DFT results

Ga substituting for Si in Al2SiO5 (Pnnm) (1 in 4) was studied in DD-RSH-CAM (remark: doubtful), where its calculated maximum gap around the Fermi energy equals 6.136 eV. In the lab, undoped Al2SiO5 (andalusite, Pnnm) shows a band gap of 9.2 eV (300 K, normal-incidence specular reflectance).
Ga replacing Sn (GaSn) in thoreaulite (Ta₂SnO₆) (1/4 substitution) was studied in DD-r2SCANH, where its calculated maximum gap around the Fermi energy equals 2.354 eV, its calculated energy gap between occupied and unoccupied states equals 2.354 eV, its net μ_spin per cell equals 1 μB and its largest local spin magnetic moment μ_spin equals 0.417 μB.
Within PBEsol, P substituting for Se (site 2 of 3) in Mg2CdSe3 (Cc) (1 in 18) is found to have a calculated maximum gap around the Fermi energy of 1.473 eV and a calculated energy gap between occupied and unoccupied states of 0.000 eV.
Within HSE12, wurtzite InAs (P63mc) is found to have a calculated maximum gap around the Fermi energy of 0.682 eV and a calculated energy gap between occupied and unoccupied states of 0.682 eV. Measurements on InAs (wurtzite, P63mc) find a band gap of 0.44 eV (nanostructure, 300 K, polarized photocurrent spectroscopy).